Calculated properties

| compound | space group | case | functional | remark | cell volume per atom [Å^3/atom] | measured |
|---|---|---|---|---|---|---|
| MnFe | Cmmm | - | DFT-PBEsol | doubtful | 10.4 | - |
| Ga$_2$In$_2$Ba | No. 139 | external pressure of 4 GPa | PET-OMat-S (machine-learned potential) | - | 24.8 | - |
| RhRu$_4$MoNb$_2$ | No. 123 | - | DFT-PBEsol | - | 14.6 | - |
| Ga3Al5As4P4 | R3m | - | DFT-r2SCAN | - | 21.6 | - |
| ordered Mg$_{0.5}$Zn$_{0.5}$Hf$_{0.25}$Zr$_{1.75}$ | No. 107 | - | rVV10 | - | 21.9 | - |
| D022 TaNi3 | I4/mmm | -2.4% biaxial strain in the (100) plane | PET-OMat-S (machine-learned potential) | - | 12.1 | unstrained TaNi3 (I4/mmm): volume 12.26 Å³/atom (diffraction) |
| Ga$_2$VNb$_3$C$_2$ | No. 156 | - | SevenNet-0 (machine-learned potential) | - | 14.2 | - |
| stishovite (SiO$_2$) | - | -3% uniaxial strain parallel to [100] | mBEEF | - | 7.6 | unstrained SiO2 (P42/mnm): volume 7.75 Å³/atom (diffraction) |